First-principles data

At the LDA level, an ultrathin sheet of LiO₂Cl shows a calculated maximum bandgap in the neighbourhood of the Fermi energy of 3.737 eV and a calculated energy of the lowest unoccupied state relative to the highest occupied state of 3.737 eV. According to revPBE0, In-site Ir in WZ indium phosphide (1-in-18 replacement) (remark: doubtful) has a calculated maximum bandgap in the neighbourhood of the Fermi energy of 0.719 eV, a calculated energy of the lowest unoccupied state relative to the highest occupied state of 0.719 eV, a total magnetization of the cell of 0.000 μB and a maximum local spin moment of 0.009 μB. As measured, InP (P63mc) has a band gap of 1.42 eV (nanostructure, 300 K, photoluminescence). According to LDA, Ba₂ScSbO₆ (space group Fm3̄m) has a calculated maximum bandgap in the neighbourhood of the Fermi energy of 3.471 eV and a calculated energy of the lowest unoccupied state relative to the highest occupied state of 3.471 eV. As measured, it has a band gap of 4.2 eV (powder, diffuse reflectance). At the HSE06+D3(BJ) level, As₂SSe₂ (space group P1̄) shows a calculated maximum bandgap in the neighbourhood of the Fermi energy of 1.013 eV and a calculated energy of the lowest unoccupied state relative to the highest occupied state of 1.013 eV. In experiments on As2SSe2 (amorphous), the optical gap is 1.62 eV (298 K, glass; edge at 15% transmission, 0.178 cm thick (absorption about 8 cm-1), optical transmission). According to HSE06, a neutral S vacancy (site 4 of 4) in ordered Hg₀.₁₂₅Zn₀.₈₇₅S₀.₅Te₀.₅ (space group P3m1) (cell size N_atoms = 48) has a calculated maximum bandgap in the neighbourhood of the Fermi energy of 0.635 eV and a calculated energy of the lowest unoccupied state relative to the highest occupied state of 0.635 eV. At the DD-r2SCANH level, Si-site Ga in tetragonal silicon disulfide (space group I4̄2d) (1-in-8 replacement) shows a calculated maximum bandgap in the neighbourhood of the Fermi energy of 4.204 eV, a calculated energy of the lowest unoccupied state relative to the highest occupied state of 0.427 eV and a maximum local spin moment of 0.106 μB. According to LDA, Cu substituting for Zn in Cd2Zn2S3Se (space group Fmm2) (10% Cu) (remark: doubtful: the moment doesn't fit the electron count, so bands are partly filled on this k-mesh) has a calculated maximum bandgap in the neighbourhood of the Fermi energy of 0.868 eV and a calculated energy of the lowest unoccupied state relative to the highest occupied state of 0.000 eV. According to HSE06, a neutral Ga vacancy (site 1 of 4) in ordered Ga₀.₈Al₀.₂P (space group R3m) (cell size N_atoms = 40) (remark: doubtful: the moment doesn't fit the electron count, so bands are partly filled on this k-mesh) has a calculated maximum bandgap in the neighbourhood of the Fermi energy of 1.226 eV, a calculated energy of the lowest unoccupied state relative to the highest occupied state of 0.000 eV, a total magnetization of the cell of 1.498 μB and a maximum local spin moment of 0.302 μB.